DFT results

formula & space group & theory & result & lab value \\
\hline
cotunnite-type PbBr2 & Pnma & r2SCAN-L & formation energy -1.05 eV/atom & formation enthalpy = -278.7 kJ/mol (standard enthalpy quoted from a thermochemical table) \\
full-Heusler Pd2HfGa & - & r2SCANh & net magnetic moment 0.00 μB/atom & - \\
α-KHF2 & I4/mcm & r2SCAN+rVV10 & volume 12.9 Å³/atom & volume = 13.68 Å³/atom (diffraction) \\
rhodochrosite (MnCO3) & R-3c & revPBE, Reuss's bound, as under hydrostatic pressure & bulk modulus 82 GPa & bulk modulus = 108 GPa (compression equation of state) \\
skutterudite cobalt triphosphide & - & optB88-vdW & formation energy -0.51 eV/atom & formation enthalpy = -65 kcal/mol, or -0.705 eV/atom (298 K) \\
Gd2O3 & Ia-3 & optB86b-vdW & theoretical band gap 3.14 eV & band gap = 5.3 eV (bixbyite) \\
K3B6O10Br & R3m & r2SCAN0 & volume 12.9 Å³/atom & volume = 13.12 Å³/atom (296 K, diffraction) \\
tetragonal zircon bismuth vanadate & I4_1/amd, No. 141 & BEEF-vdW & volume 15.0 Å³/atom & volume = 14.63 Å³/atom (diffraction) \\